Computed values

Crystal; Space group; Case; Method; Remark; Result; measured
AlHSiSr; P3m1; -; rev-vdW-DF2; -; calculated energy band gap 0.63 eV; band gap 0.63 eV (powder, optical absorption)
NaCl-type AsSc; -; (001)-plane biaxial strain: +1%; PW91; -; calculated energy band gap 0.00 eV; unstrained AsSc (Fm-3m): band gap 0 eV (metallic, no gap)
TaW2Nb; F-43m; -; r²SCAN; -; "DOS within ~0.2 eV of EF 0.688 states/eV per atom; mean Fermi velocity ⟨vF⟩ 6.900 10⁵ m/s; Drude plasma energy ħω_p averaged over directions 7.907 eV; product of resistivity and electron mean free path, averaged over directions 6.468 10⁻¹⁶ Ω m²"; -
BGaP2; P-4m2; under 4.5 GPa pressure; GGA-PBEsol; -; "cell length a 3.428 angstrom; unit-cell edge length c 5.081 angstrom; ρ 3.963 g/cm^3; average nearest-neighbor distance 2.078 angstrom; shortest B–neighbor distance in the first coordination shell 2.015 angstrom; largest B–ligand distance in the first coordination shell 2.015 angstrom"; -
Al2NP; P3m1; -; PET-OMAD-S (machine-learned potential); -; volume per atom 15.0 Å³/atom; -
CoTa2; I4/mcm; -; GGA-PBE; -; volume per atom 15.6 Å³/atom; volume 15.49 Å³/atom (diffraction)
Li2N2Si; I4/mmm; -; GGA-PBE; -; directionally averaged hole effective mass (harmonic mean) 1.236 m0; -
rhombohedral AlLaO3; R-3c; under 4 GPa pressure; PET-MAD-S 1.6 (machine-learned potential); -; "average lattice thermal conductivity at room temperature 12.71 W/mK; κL (⊥ c, 300 K) 12.26 W/mK; c-axis lattice thermal conductivity at room temperature 13.60 W/mK; isotopically pure lattice thermal conductivity κ_pure at room temperature, averaged over x, y and z 12.72 W/mK"; AlLaO3 (R-3c) at ambient pressure: thermal conductivity 0.32 W/(cm K) (single crystal, substrate at superconducting YBCO bolometer operating temperature), thermal conductivity 9 W/(m K) (295 K), thermal conductivity 11.5 W/(m K) (295 K, dc heated bar)
wurtzite BP; -; under 8 GPa pressure; GGA-PBEsol; -; calculated energy band gap 0.62 eV; BP (F-43m) at ambient pressure: band gap 2.0 eV (298 K)
V3Co; Pm-3n; on the lattice of V3Ir; GGA-PBEsol; -; "DOS within ~0.2 eV of EF 0.844 states/eV per atom; maximum local spin moment 0.000 Bohr magnetons"; -
CaC2-type C2Sr; -; uniaxial [110] strain of -2%; CHGNet 0.3.0 (machine-learned potential); -; "E_strained − E_unstrained 1.965 meV per atom; σ_uniaxial (tensile > 0) -1.792 GPa"; -
Ruddlesden-Popper O4Sr2Ti; -; (001)-plane biaxial strain: -3%; GGA-PBEsol; without LO-TO splitting; maximum zone-center phonon frequency (no LO-TO splitting) 646 cm-1; unstrained O4Sr2Ti (I4/mmm): highest zone-centre phonon 578 cm⁻¹ (powder, Raman)
NVW; P4/nmm; -; GGA-PBEsol; -; volume per atom 10.9 Å³/atom; -
PdSe; P42/mmc; -; GGA-PBEsol; -; "DOS within ~0.2 eV of EF 0.240 states/eV per atom; mean Fermi velocity ⟨vF⟩ 2.629 10⁵ m/s; Voigt–Reuss–Hill shear modulus 10.86 GPa; isotropic Young's modulus in the Voigt–Reuss–Hill (VRH) scheme 31.21 GPa; elastic stiffness constant C11 112.9 GPa; elastic stiffness constant C12 45.86 GPa"; -
γ-TiAl; P4/mmm; at 6 GPa; GGA-PBEsol; -; bulk modulus 143 GPa; TiAl (γ, P4/mmm) at ambient pressure: bulk modulus 111 GPa
shandite-type Ni3S2Sn2; R-3m; -; GGA-PBEsol; -; resistivity ρ at 300 K 42.7 μΩ cm; resistivity 40 μΩ cm (polycrystal, 98% dense, 300 K, Linseis LSR3-800)